[PET-OMat-S (machine-learned potential)] V2IrCoGe2 (space group Pm, #6), Ni dopant on an Ir site (site 3 of 4), 1 out of 8: substitutional energy = 0.34 eV
[r2SCAN meta-GGA] Mn2Rh3Sb (space group P-3m1, #164): enthalpy of formation = -0.54 eV per atom
[vdW-DF3-opt2] Sr3AuIn3Ge2 (space group P-62m, #189), (10-10) facet, 19.6 Å thin film (remark: doubtful: it includes the strain energy of another functional's geometry): surface formation energy = 0.84 J m⁻²
[r²SCAN+D3(BJ)] Zn2SnGeS6 (space group R3): volume per atom = 20.0 Å3/atom
[DFT (PBEsol)] BaV2P2 (space group I4/mmm, #139), Cr dopant on a vanadium site, 1 out of 10: substitutional energy = 0.51 eV
[PBEsol+D3(BJ)] Mg2Cd3S5 (space group R-3m, #166), (11-20) facet, 5.6 Å thin film: work function Φ = 4.61 eV
[r²SCAN+SOC] RbCrSe2 (space group R3m, #160): largest local spin magnetic moment μ_spin = 3.213 μ_B, largest orbital moment magnitude on any atom = 0.003 μ_B
[DFT (PBEsol)] Y3RuIn3Ge2 (space group P-62m, #189), (10-10) facet, 12.5 Å thin film: surface formation energy = 1.22 J m⁻²
[SCAN] Fr2GeP2 (space group Ibam, #72): calculated largest gap near EF = 1.304 eV, calculated highest occupied to lowest unoccupied eigenvalue gap = 1.304 eV
[DFT (PBEsol)] ZnBi2O4 (space group C2/m, #12), Ge dopant on a Bi site, 1 out of 8 (remark: doubtful): calculated largest gap near EF = 0.475 eV
[optPBE-vdW] Ti5RuAlC3 (space group R3m, #160), Si dopant on a C site (site 3 of 3), 1 out of 12 (remark: doubtful: it includes the strain energy of another functional's geometry): substitutional energy = 3.56 eV
[HSE06 hybrid DFT] YZrAs (space group I4/mmm, #139), neutral vacancy on the Zr sublattice, 30-site supercell: density of states within about 0.4 eV of the Fermi energy = 0.669 states/eV per atom
[HSE12s] gamma2-Mn5Al8, Pd dopant on a Mn site (next to 6 Al and 6 Mn), 1 out of 10: density of states within about 0.4 eV of the Fermi energy = 0.356 states/eV per atom, spin polarization near the Fermi level = -9.25 %, net spin magnetization integrated over the cell = 36.33 μ_B, largest local spin magnetic moment μ_spin = 4.361 μ_B
[SCAN] MnPdP (space group P31m, #157), neutral vacancy on the P sublattice (9-fold site), 27-atom supercell, referenced to the pure elements (remark: doubtful: it includes the strain energy of another functional's geometry): defect formation enthalpy ΔHf = 2.23 eV
[BEEF-vdW] ScCoCuIn (space group F-43m), neutral Cu-on-Sc antisite, 32-atom cell: density of states within about 0.4 eV of the Fermi energy = 0.710 states/eV per atom, spin polarization near the Fermi level = -13.63 %, net spin magnetization integrated over the cell = 3.692 μ_B, largest local spin magnetic moment μ_spin = 0.623 μ_B
[HSE06 hybrid DFT] ReCr2O6 (space group P4_2/mnm, #136), (1 0 0) facet, 9.0 Å thin film (remark: doubtful: the cells may be in different spin or electronic states, so their differences needn't come from the stated change): calculated band-gap energy = 0.76 eV
[HSE03] Ti3Ir (space group Immm, #71), (0 1 0) facet, 8.8 Å thin film: calculated band-gap energy = 0.00 eV; vs experiment: bulk Ti3Ir (Pm-3n): band gap 0 eV (a metal, no gap)
[DFT (PBEsol)] InGa6As7 (space group Imm2), Si substituting for As (site 4 of 4), 1 in 14: substitutional energy = 1.24 eV
[r2SCAN meta-GGA] NbVSb4 (space group Cm), Ti substituting for Nb, 1 in 6: substitutional energy = -0.21 eV
[r2SCAN meta-GGA] NiGaO3, film, in (001) orientation,, ~9 Å thick ({0001} of the parent hexagonal lattice), outermost Ga replaced by In: net magnetic moment μ = 0.20 μB/atom
[DFT-LDA] AgSO4 (space group I-4), Se substituting for O, 1 in 16: density of states within about 0.4 eV of the Fermi energy = 0.332 states/eV per atom
[HSE06 hybrid DFT] chalcopyrite AgAlTe2, As dopant on an Ag site, 1 out of 8: unit cell dimension a = 6.434 Å, c-axis lattice parameter = 12.03 Å, average of the 4 shortest interatomic distances from the doping site = 2.784 Å, lattice volume change on a per-atom basis = 0.962 %
[r²SCAN+SOC] SrPuO4 (space group R-3m, #166), P dopant on an O site (4-fold site), 1 out of 16: net spin magnetization integrated over the cell = 6.832 μ_B, largest local spin magnetic moment μ_spin = 2.755 μ_B, largest orbital moment magnitude on any atom = 1.515 μ_B
[DFT (PBEsol)] Tl2PbI4 (space group C2/m, #12): minimum interatomic distance = 3.182 Å
[r2SCAN meta-GGA] Ti3Ru2Cu (space group P4/mmm, #123), Au dopant on a Cu site, 1 out of 4: unit cell dimension a = 3.074 Å, c-axis lattice parameter = 9.265 Å, average of the 8 shortest interatomic distances from the doping site = 2.734 Å, lattice volume change on a per-atom basis = 1.621 %
[r²SCAN+D3(BJ)] AlTe (space group C2/m, #12), 2D form, 2L: average nearest-neighbor distance = 2.603 Å, vertical distance between the top and bottom atoms = 13.47 Å, average layer-to-layer distance = 7.811 Å
[r²SCAN+rVV10] Mg2Cd2ZnS5 (space group Imm2, #44), Cl dopant on a S site (site 5 of 5), 1 out of 15 (remark: doubtful: it includes the strain energy of another functional's geometry): substitutional energy = 1.34 eV
[HSE06 hybrid DFT] Cd3HgSe2Te2 (space group Amm2, #38), neutral Se on the Hg site, 32-site supercell: calculated largest gap near EF = 1.229 eV, calculated highest occupied to lowest unoccupied eigenvalue gap = 1.229 eV
[OFR2] MgZrPtPd (space group F-43m, #216), neutral Pt on the Zr site, 32-site supercell: density of states within about 0.4 eV of the Fermi energy = 0.565 states/eV per atom
[MACE-MPA-0 (machine-learned potential)] Nb6CuAsP (space group P-6, #174) (remark: doubtful: the cell and its end members may not have kept one structure): E_mix (ref. Nb6CuP2 and Nb6CuAs2, both P-62m) = -16.19 meV per atom
[GW (G0W0@r²SCAN)] GaBN2 (space group P3m1, #156), (11-20) facet, 7.2 Å thin film: calculated minimum vertical band gap = 4.048 eV
[r2SCAN meta-GGA] stannite-type Cu2HgGeS4, Pb dopant on a Cu site, 1 out of 8: substitutional energy = 1.67 eV